Crystal; Symmetry; Case; Functional; Remark; Result; measured
AgBa₂O₃; Immm; -; r²SCAN; -; "density 6.55 g/cm³; energy above competing phases -44 meV/atom; cohesive energy 4.62 eV/atom"; -
Bi₂PtSr₃; Pnma; -; r2SCAN+rVV10; -; "elongation of the equilibrium shape 1.05; flatness of the equilibrium shape 1.18; share of the equilibrium shape on its main form of face 41 %; mean surface energy of the equilibrium shape 0.665 J/m²; formation energy of a 5 nm particle -0.840 eV per atom; sphericity of the equilibrium shape 0.92"; -
orthorhombic PtSi; -; -; r2SCAN+rVV10; -; "density 12.39 g/cm³; energy above competing phases -38 meV/atom; cohesive energy 6.15 eV/atom; states at Fermi level 0.22 per eV per atom"; density = 12.4 g/cm³ (300 K)
V₃Ta₂Ge; P6₃/mmc; (112̄0) surface plane; r²SCAN; -; surface energy 2.47 J/m2; -
LuGaO3; P63cm; -; the study of doping limits (r2SCAN, against HSE06's band edges); -; "n-type doping limit below the conduction-band bottom -0.33 eV; p-type doping limit above the valence-band top 1.34 eV"; -
Sn2Se5; P1; -; r2SCAN+rVV10; -; "density 5.63 g/cm³; energy above competing phases 218 meV/atom; cohesive energy 3.08 eV/atom; states at Fermi level 0.28 per eV per atom"; -
Ga₁₆La₁₆O₄₇Se; C2; -; HSE; -; "theoretical band gap with spin-orbit coupling 4.30 eV; density 7.21 g/cm³; energy above competing phases 64 meV/atom"; -
CdI2-type GeI2; P-3m1; -; rev-vdW-DF2; -; formation energy -0.35 eV/atom; formation enthalpy = -77.83 kJ/mol (powder, 298 K, solution calorimetry)
Os₇Mn₂; P3̄m1; -; r²SCAN; -; formation energy 0.26 eV/atom; -
Au₂AgCu; P4/mmm; (101) surface plane; r²SCAN; -; work function 4.70 eV; -
Fe₉Ti₂Er; R3̄m; -; r²SCAN; 4f moments left out; "largest atomic moment 2.65 μB; magnetisation 1.24 T; size of the spin polarisation at Fermi level 32 %"; -
SnAlTi₆; P6̄m2; (101̄0) surface plane; r²SCAN; -; surface energy 1.89 J/m2; -
GaZn₂Ba₃; C2/c; -; GGA-PBEsol; -; mean energy of a set of vacancies 1.11 eV; -
PdSbO₄; I4₁md; -; r²SCAN; -; "shear modulus 67 GPa; Young's modulus 179 GPa"; -
Co₂₁Mn₂B₆; Fm3̄m; (111) surface plane; BEEF-vdW, on RPBE's structures; -; adsorption energy of O by BEEF-vdW -0.32 eV; -
Ga₉Mn₃Si; P6₃/mmc; spin-restricted; r²SCAN; -; "density 7.40 g/cm³; cohesive energy 3.02 eV/atom; states at Fermi level 0.298 per eV per atom"; -